Simulation summary

AgBO2 [I-42d] by HSE06@PBE -> theoretical band gap 2.76 eV
cubic LiZnF3 [Pm-3m, No. 221] by GW (G₀W₀@LDA) -> theoretical band gap 2.74 eV
orthorhombic HgSiN2 [Pna2_1, No. 33], under 2.5 GPa pressure by HSE06@PBE -> theoretical band gap 1.62 eV
orthorhombic Nb3Al5 [Pmmm, No. 47], +1.5% equibiaxial strain in (001), other strain components zero by PBEsol -> theoretical band gap 0.00 eV
AgCuCl2 [R3m] by AM05 -> theoretical band gap 0.41 eV
Ga3P2As [P3m1] by r2SCAN0 -> theoretical band gap 2.97 eV
GaAl2N2P [P21], +3% uniaxial strain along [100] by GLLB-SC -> theoretical band gap 4.09 eV
monoclinic SnGeSe2 [P2_1/m, No. 11] by GW (G₀W₀@PBEsol) -> theoretical band gap 0.75 eV
hexagonal BaAlBO3F2 [P-62c, No. 190], uniaxially strained by -1.5% along [0001] by PBEsol -> theoretical band gap 6.38 eV; vs experiment: unstrained BaAlBO3F2 (P-62c): optical gap = 7.52 eV (UV absorption edge)
3C-SiC by HSE06+D3(BJ) -> theoretical band gap 2.25 eV; vs experiment: band gap = 2.2 eV (β (cubic, diamond-type))
monoclinic In5Ga3Te3Se5 [Cm, No. 8], uniaxially strained by -1% along [010] by LDA -> theoretical band gap 0.16 eV
1T-SnSe2 [P-3m1, No. 164] by HSE06 -> theoretical band gap 0.97 eV; vs experiment: band gap = 1.05 eV (approximate value)
rhombohedral PbZnS2 [R-3m, No. 166], -4.5% equibiaxial strain in (0001), other strain components zero by rev-vdW-DF2 -> theoretical band gap 0.64 eV
WMoSe4 [P-6m2], -1.6% biaxial strain in the (0001) plane by LDA -> theoretical band gap 0.81 eV; vs experiment: Mo0.5W0.5Se2 (monolayer, P63/mmc): optical gap = 1.57 eV (monolayer, 300 K, photoluminescence)
Hf3SnO8 [P-4m2] by PBE -> theoretical band gap 2.63 eV
BaH2 [P-62m] by HSE06@PBE -> theoretical band gap 4.16 eV
NiAs-type CrSb [P63/mmc] by RPBE -> theoretical band gap 0.00 eV; vs experiment: band gap = 0 eV (metallic, no gap)
LiBiTiSnO6 [R3], +2.25% uniaxial strain along [11-20], other dimensions held by r²SCAN -> theoretical band gap 2.56 eV
tetragonal Ba2ZrSnO6 [P4/mmm, No. 123], -2.4% isotropic strain within the (110) plane by r2SCAN+rVV10 -> theoretical band gap 4.37 eV; vs experiment: unstrained BaZr0.5Sn0.5O3 (alloy, Pm-3m): band gap = 4.2 eV (UV-vis diffuse reflectance at room temperature)
W2Mo2GeSi7 [P4mm], -1.2% biaxial strain in the (001) plane by revTPSS -> theoretical band gap 0.00 eV
orthorhombic CuGaSSe [Pmm2, No. 25] by GW (G₀W₀@PBE) -> theoretical band gap 0.44 eV; vs experiment: CuGaSSe (I-42d): optical gap = 1.92 eV (temperature not clearly stated, probably 77 K, absorption)
W2MoO9 [Cmmm] by PBE -> theoretical band gap 0.28 eV
orthorhombic Hf2ZrNbO8 [Pmm2, No. 25], uniaxially strained by -0.75% along [100] by AM05 -> theoretical band gap 0.00 eV
trigonal Co5AgNi4 [P3m1, No. 156] by PBEsol -> theoretical band gap 0.00 eV
cubic BaSrHfTiO6 [F-43m, No. 216] by GW (G₀W₀@PBE) -> theoretical band gap 4.05 eV
orthorhombic SnGeO4 [Cmmm, No. 65] by GW (G₀W₀@PBE) -> theoretical band gap 2.70 eV
InAlSb2 [R3m], -2% uniaxial strain along [0001] by r²SCAN -> theoretical band gap 0.79 eV
willemite-II Si3N4 [I-43d, No. 220], +3% isotropic strain within the (111) plane by PBE0@PBE -> theoretical band gap 5.64 eV; vs experiment: unstrained Si3N4 (amorphous): band gap = 5.0 eV (approximate value)
trigonal SnSi3O8 [P3m1, No. 156] by revTPSS -> theoretical band gap 3.47 eV
rhombohedral PbCd3Se4 [R3m, No. 160] by PBE -> theoretical band gap 0.91 eV
hexagonal MoWTe4 [P-6m2, No. 187] by rev-vdW-DF2 -> theoretical band gap 0.74 eV
orthorhombic AgCuAs2S2 [Pmn2_1, No. 31], uniaxially strained by -1.5% along [100] by PBEsol -> theoretical band gap 0.00 eV